First-principles data

PBE predicts that rhombohedral Ti$_2$Hf$_2$C$_3$N (R3m) (-1.6% axial strain in the [1-100] direction) has a length of lattice vector a of 3.141 Å, a lattice constant c of 30.98 Å, a theoretical density of 9.370 g/cc, an avg. NN distance r$_{NN}$ of 2.195 Å, a shortest Ti–neighbor distance in the first coordination shell of 2.138 Å and a first-shell Ti bond distance (max.) of 2.256 Å.
PBEsol predicts that rhombohedral SnPbSSe (R3m) (external pressure of 2 GPa) has a length of lattice vector a of 4.144 Å, a lattice constant c of 20.29 Å, a theoretical density of 7.212 g/cc, an avg. NN distance r$_{NN}$ of 2.893 Å, a shortest Sn–neighbor distance in the first coordination shell of 2.852 Å and a first-shell Sn bond distance (max.) of 2.937 Å.
PBEsol predicts that hübnerite (manganese(II) tungstate) (+1.5% (100) biaxial strain) has a length of lattice vector a of 4.675 Å, a lattice parameter b of 5.808 Å, a lattice constant c of 5.051 Å, a theoretical density of 7.335 g/cc, an avg. NN distance r$_{NN}$ of 1.893 Å and a shortest W–neighbor distance in the first coordination shell of 1.808 Å. Experiment gives MnWO4 (P2/c) a = 4.83, b = 5.76, c = 4.998 Å (300 K, neutron powder diffraction, on the paper's own axes). Experiment gives unstrained MnWO4 (huebnerite, P2/c) a density of 7.12 g/cm³.
PBEsol gives trigonal AlInN$_2$ (P3m1) (+1.5% (0001) biaxial strain) a length of lattice vector a of 3.365 Å, a lattice constant c of 10.74 Å, a theoretical density of 5.353 g/cc, an avg. NN distance r$_{NN}$ of 1.980 Å, a shortest In–neighbor distance in the first coordination shell of 2.101 Å and a first-shell In bond distance (max.) of 2.195 Å.
PBE+U gives orthorhombic SnNiCaO$_4$ (Pnma) a length of lattice vector a of 11.29 Å, a lattice parameter b of 6.173 Å and a lattice constant c of 5.414 Å.
PBEsol gives B2 nickel titanium (Pm-3m) (external pressure of 9 GPa) a length of lattice vector a of 2.922 Å, a theoretical density of 7.092 g/cc, an avg. NN distance r$_{NN}$ of 2.531 Å and an average of the 8 shortest interatomic distances from the Ni site of 2.531 Å. Experimentally, TiNi (B2, Pm-3m) at ambient pressure has a = 3.015 Å (298 K). Experimentally, TiNi (β, Pm-3m) at ambient pressure has a density of 6.5 g/cm³.
PBE+D3(BJ) predicts that trigonal GaIn$_3$Se$_3$S (P3m1) (-2% (0001) biaxial strain) has a length of lattice vector a of 3.842 Å, a lattice constant c of 16.61 Å, a theoretical density of 5.343 g/cc, an avg. NN distance r$_{NN}$ of 2.565 Å, a shortest S–neighbor distance in the first coordination shell of 2.524 Å and a first-shell S bond distance (max.) of 2.524 Å.
PBEsol gives Si3Ge2Sn (P3m1) (+3.6% biaxial strain in the (0001) plane) a length of lattice vector a of 4.177 Å, a lattice constant c of 9.744 Å, a theoretical density of 3.928 g/cc, an avg. NN distance r$_{NN}$ of 2.453 Å, a shortest Si–neighbor distance in the first coordination shell of 2.406 Å and a first-shell Si bond distance (max.) of 2.604 Å.
PBE+D3(BJ) predicts that monoclinic As$_2$P$_5$I$_3$ (Cm) (external pressure of 6 GPa) has a length of lattice vector a of 13.29 Å, a lattice parameter b of 3.406 Å, a lattice constant c of 10.13 Å, a theoretical density of 5.394 g/cc, an avg. NN distance r$_{NN}$ of 2.466 Å and a shortest P–neighbor distance in the first coordination shell of 2.195 Å.
PBEsol gives rhombohedral Ga$_3$In$_2$As$_5$ (R3m) a length of lattice vector a of 4.123 Å, a lattice constant c of 50.65 Å, a theoretical density of 5.434 g/cc, an avg. NN distance r$_{NN}$ of 2.484 Å, a shortest In–neighbor distance in the first coordination shell of 2.578 Å and a first-shell In bond distance (max.) of 2.631 Å.
PBE predicts that orthorhombic SnZn$_3$Co$_2$Nd$_2$ (Cmcm) has a length of lattice vector a of 4.362 Å, a lattice parameter b of 16.00 Å and a lattice constant c of 9.070 Å.
PBE predicts that an isolated sheet of TiHfAs$_2$Br$_2$ has a length of lattice vector a of 3.719 Å, a lattice parameter b of 6.440 Å, an avg. NN distance r$_{NN}$ of 2.610 Å, a height difference Δz between the highest and lowest atoms of 3.251 Å, a shortest Hf–neighbor distance in the first coordination shell of 2.602 Å and a first-shell Hf bond distance (max.) of 2.830 Å.
PBEsol gives orthorhombic ZrHfSr$_2$O$_6$ (Pmm2) (external pressure of 3 GPa) a length of lattice vector a of 4.082 Å, a lattice parameter b of 8.171 Å, a lattice constant c of 4.114 Å, a theoretical density of 6.545 g/cc, an avg. NN distance r$_{NN}$ of 2.159 Å and a shortest O–neighbor distance in the first coordination shell of 2.004 Å.
PBE+D3(BJ) predicts that trigonal ReMoS$_2$Se$_2$ (P3m1) has a length of lattice vector a of 3.183 Å, a lattice constant c of 12.41 Å, a theoretical density of 7.692 g/cc and an avg. NN distance r$_{NN}$ of 2.437 Å.
PBE predicts that Sc2NiZn (P63cm) has a length of lattice vector a of 7.335 Å and a lattice constant c of 9.064 Å.
PBE predicts that cubic Cr$_2$Mo$_4$B (Fd-3m) has a length of lattice vector a of 11.48 Å.
PBE+D3(BJ) gives monoclinic W$_3$NbS$_7$Se (Pm) (-0.75% axial strain in the [010] direction) a length of lattice vector a of 5.567 Å, a lattice parameter b of 3.182 Å, a lattice constant c of 12.07 Å, a theoretical density of 7.359 g/cc, an avg. NN distance r$_{NN}$ of 2.421 Å and a shortest S–neighbor distance in the first coordination shell of 2.405 Å.
PBE predicts that orthorhombic WZrS$_2$ (Pmm2) (-3% axial strain in the [010] direction) has a length of lattice vector a of 3.331 Å, a lattice parameter b of 3.276 Å, a lattice constant c of 5.813 Å, a theoretical density of 8.877 g/cc, an avg. NN distance r$_{NN}$ of 2.514 Å and a shortest S–neighbor distance in the first coordination shell of 2.480 Å.
PBE predicts that an isolated sheet of WMo$_3$S$_8$ has a length of lattice vector a of 6.370 Å, an avg. NN distance r$_{NN}$ of 2.412 Å, a height difference Δz between the highest and lowest atoms of 3.129 Å, a shortest Mo–neighbor distance in the first coordination shell of 2.410 Å and a first-shell Mo bond distance (max.) of 2.417 Å.
r2SCAN gives monoclinic MoWN$_2$ (Cc) (-1% (001) biaxial strain) a length of lattice vector a of 5.682 Å, a lattice parameter b of 9.939 Å, a lattice constant c of 5.699 Å, a theoretical density of 12.70 g/cc, an avg. NN distance r$_{NN}$ of 2.152 Å and a shortest N–neighbor distance in the first coordination shell of 2.137 Å.
PBEsol predicts that monoclinic AlGaN$_2$ (Pm) (-0.75% (100) biaxial strain) has a length of lattice vector a of 5.084 Å, a lattice parameter b of 2.903 Å, a lattice constant c of 7.115 Å, a theoretical density of 5.916 g/cc, an avg. NN distance r$_{NN}$ of 2.042 Å and a shortest Ga–neighbor distance in the first coordination shell of 2.068 Å.
PBEsol predicts that tetragonal ZnCdC$_4$N$_4$S$_4$ (I-4) (+1.2% axial strain in the [001] direction) has a length of lattice vector a of 11.01 Å, a lattice constant c of 4.737 Å, a theoretical density of 2.372 g/cc, an avg. NN distance r$_{NN}$ of 1.459 Å, a shortest C–neighbor distance in the first coordination shell of 1.175 Å and a first-shell C bond distance (max.) of 1.175 Å. In experiments on unstrained ZnCdC4N4S4 (I-4), a = 11.135, c = 4.376 Å (X-ray diffraction).
PBEsol predicts that BaCaSn<sub>2</sub>O<sub>6</sub> (P4/mmm) has a length of lattice vector a of 4.071 Å, a lattice constant c of 8.133 Å, a theoretical density of 6.293 g/cc and an avg. NN distance r$_{NN}$ of 2.190 Å.
PBEsol gives Ti2Ta2NbCo5 (P4/mmm) a length of lattice vector a of 2.817 Å, a lattice constant c of 16.67 Å, a theoretical density of 10.61 g/cc, an avg. NN distance r$_{NN}$ of 2.560 Å and a shortest Co–neighbor distance in the first coordination shell of 2.470 Å.